[PET-OMat-S (machine-learned potential)] Ni6AuHg in P-6m2, no. 187, under biaxial strain of +2.25% in the (11-20) plane: cell volume per atom = 13.2 Å^3/atom
[PET-OMat-S (machine-learned potential)] BiFe2AlO6 in R3, no. 146: cell volume per atom = 11.4 Å^3/atom
[PBE+D3(BJ)] Sn4S5Se3 in Cm, no. 8, external pressure of 1 GPa: cell volume per atom = 23.1 Å^3/atom
[PBE+U] Mn11NiO16 in P2, no. 3: cell volume per atom = 11.7 Å^3/atom
[WC] Li2LuCl5 in I4/m, -0.75% uniaxial strain along [110]: cell volume per atom = 22.5 Å^3/atom
[PBE] Nb3Zr2N5 in R-3m, no. 166: cell volume per atom = 11.3 Å^3/atom
[MACE-MPA-0 (machine-learned potential)] MnMoB2 in I-4m2, no. 119: cell volume per atom = 9.3 Å^3/atom
[PET-OMAD-S (machine-learned potential)] CuBiS2 in Amm2, no. 38: cell volume per atom = 19.5 Å^3/atom; vs measured: CuBiS2 (Pnma): volume 21.85 Å³/atom (diffraction)